{"compound": "Tl₂NpI₂Cl₄", "space_group": "I4/mmm", "method": "r²SCAN+U", "cell volume per atom [Å3/atom]": 35}
{"compound": "GdRuC₂", "space_group": "Cmcm", "method": "r2SCAN", "cell volume per atom [Å3/atom]": 13}
{"compound": "Pd₃Pt", "space_group": "Pmm2", "method": "r2SCAN", "cell volume per atom [Å3/atom]": 15}
{"compound": "Cs2Cu3ThF12", "space_group": "C2", "method": "r²SCAN+U", "cell volume per atom [Å3/atom]": 17}
{"compound": "C₆H₈Cl₄N₄Pd", "space_group": "P2₁/c", "method": "r²SCAN+rVV10", "cell volume per atom [Å3/atom]": 12, "measured": "volume 12.05 Å³/atom (293 K, diffraction)"}
{"compound": "YTiAs", "space_group": "I4/mmm", "method": "r2SCAN", "cell volume per atom [Å3/atom]": 20}
{"compound": "Sr₂Mg₆Si₃", "space_group": "P-62m", "method": "r2SCAN", "cell volume per atom [Å3/atom]": 24}
{"compound": "C5H5BClNO2", "space_group": "P21/c", "method": "r²SCAN+rVV10", "cell volume per atom [Å3/atom]": 11, "measured": "volume 11.15 Å³/atom (120 K, diffraction)"}
{"compound": "Nb₁₂RuAu₃", "space_group": "Pmmm", "method": "r2SCAN", "cell volume per atom [Å3/atom]": 18}
{"compound": "C₂₈H₂₉ClCuN₃O₄", "space_group": "P1", "method": "r²SCAN+rVV10", "cell volume per atom [Å3/atom]": 9}
{"compound": "LaRuGe₂", "space_group": "Pnma", "method": "r2SCAN", "cell volume per atom [Å3/atom]": 21}
{"compound": "ZrFe₁₀Si₂", "space_group": "Immm", "method": "r2SCAN", "cell volume per atom [Å3/atom]": 12}
{"compound": "Be2CoBr6", "space_group": "C2/c", "method": "r²SCAN+U+rVV10", "cell volume per atom [Å3/atom]": 26}
{"compound": "Cs₂ReI₄Cl₂", "space_group": "C2/m", "method": "r²SCAN+rVV10", "cell volume per atom [Å3/atom]": 38}
{"compound": "Mn₂Pd₃Zn", "space_group": "P2/m", "method": "r2SCAN", "cell volume per atom [Å3/atom]": 14}
{"compound": "C₁₆H₈Fe₃N₂O₉S₂", "space_group": "P-1", "method": "r²SCAN+rVV10", "cell volume per atom [Å3/atom]": 13}
{"compound": "C23H30O9", "space_group": "P1", "method": "r²SCAN+rVV10", "cell volume per atom [Å3/atom]": 9}
{"compound": "Ca₂CeHfP₄", "space_group": "P2/m", "method": "r2SCAN", "cell volume per atom [Å3/atom]": 23}
{"compound": "Ba₁₂Au₆Zn", "space_group": "Im-3", "method": "r2SCAN", "cell volume per atom [Å3/atom]": 42}
{"compound": "MnRh2", "space_group": "Pnma", "method": "r2SCAN", "cell volume per atom [Å3/atom]": 14}
{"compound": "Li₂TaNbS₄", "space_group": "P-6m2", "method": "r2SCAN", "cell volume per atom [Å3/atom]": 16}
{"compound": "W2MoCoB3", "space_group": "Cmcm", "method": "r2SCAN", "cell volume per atom [Å3/atom]": 10}
{"compound": "Rb₂KBiF₆", "space_group": "Fm-3m", "method": "r2SCAN", "cell volume per atom [Å3/atom]": 21, "measured": "volume 20.56 Å³/atom (diffraction)"}
{"compound": "Na₃LiCoTeO₆", "space_group": "C2", "method": "r²SCAN+U", "cell volume per atom [Å3/atom]": 11}